First-principles data

| crystal | space group | case | functional | remark | result | expt. |
|---|---|---|---|---|---|---|
| Ca2Sn | Pnma | - | r2SCAN+rVV10 | - | density-of-states mass of the electrons 0.44 mₑ; electron mass in the lightest direction 0.14 mₑ; electron mass in the heaviest direction 0.64 mₑ; electrons' distance to the next band at their edge 0.75 eV; density-of-states mass of the holes 0.55 mₑ; hole mass in the lightest direction 0.16 mₑ | - |
| NaInO2 (sodium indate) | R-3m | - | r2SCAN+rVV10 | - | theoretical Kane energy of the transition across the least direct gap 0.00 eV | - |
| Ba3Sc2O5Cl2 | I4/mmm | - | r2SCAN+rVV10 | - | magnetic moment 0.0 μB per atom | - |
| CsNaSe | P63/mmc | - | DFT-r2SCAN | - | magnetic moment 0.0 μB per atom | - |
| La2YNb3O12 | C2/c | - | DFT-r2SCAN | - | magnetic moment 0.0 μB per atom | - |
| Na2CdSn | P63/mmc | - | r2SCAN with spin-orbit coupling | - | inversion energy by r2SCAN (negative if inverted) -0.09 eV | - |
| Hg3AsSe4I | P63mc | - | r2SCAN+rVV10 | - | hole mass in the heaviest direction 2.71 mₑ; holes' distance to the next band at their edge 0.34 eV; electrons' least distance to the next band, among the states near their edge 0.37 eV; holes' least distance to the next band, among the states near their edge 0.00 eV; distance from the electrons' edge to the other spin's 0.00 eV; distance from the holes' edge to the other spin's 0.00 eV | - |
| ReAl6 | Cmcm | - | r2SCAN+rVV10 | - | magnetic moment 0.0 μB per atom | - |
| CsInBr3 | Fm-3m | - | DFT-r2SCAN | - | electronic permittivity by r2SCAN 5.50 | - |
| KB5C | Pm | - | DFT-r2SCAN | - | density 2.50 g/cm³; energy above competing phases 10 meV/atom; cohesive energy 5.82 eV/atom | - |
| BaPtGe2 | Cmcm | - | DFT-r2SCAN | - | formation energy -0.8 eV per atom | - |
| AsPS4 | C2221 | - | HSE06+D3 | - | volume 24 Å³ per atom | - |
| K3Pd4Bi4 | Pm | - | r2SCAN+rVV10 | - | formation energy -0.3 eV per atom | - |
| ordered Cs0.5K0.5ClF2 | R-3m | - | DFT-HSE06 | - | theoretical band gap 5.4 eV | - |
| BaHg | Pm-3m | - | phonons alone in PBEsol, at 300 K | - | mean free path of electrons at 300 K 6.9 nm | - |
| RbCdF3 (rubidium cadmium trifluoride) | I4/mcm | - | DFT-r2SCAN | without LO-TO splitting | highest zone-center phonon 497 cm⁻¹ | - |
| CaP2O6 (calcium metaphosphate) | P43212 | no spin | DFT-r2SCAN | - | volume 14 Å³ per atom | CaP2O6 (Cc): volume = 13.07 Å³/atom (296 K, diffraction) |
| KAcSiTe4 | P21 | - | r2SCAN+rVV10 | - | magnetic moment 0.0 μB per atom | - |
| Pt5TlSb | P4/mmm | - | DFT-r2SCAN | - | density 17.32 g/cm³; energy above competing phases 18 meV/atom; cohesive energy 4.91 eV/atom; states at Fermi level 0.17 per eV per atom | - |
| KSbS2 | P21/c | - | r2SCAN+rVV10, under hydrostatic pressure | - | bulk modulus under hydrostatic pressure 14 GPa | - |
| Y2Rh4PbBi | R-3m | - | DFT-r2SCAN | - | formation energy -0.6 eV per atom | - |
| ordered Na0.5Li0.5Br | Pmc21 | - | DFT-r2SCAN | - | magnetic moment 0.0 μB per atom | - |
| SrP3 | C2/m | - | DFT-r2SCAN | - | formation energy -0.8 eV per atom | - |
| LiPO3 (lithium metaphosphate) | Cc | - | r2SCAN+rVV10 | - | formation energy -2.5 eV per atom | LiPO3 (monoclinic, P2/c): formation enthalpy = -1254.8 kJ/mol, or -2.601 eV/atom (298 K) |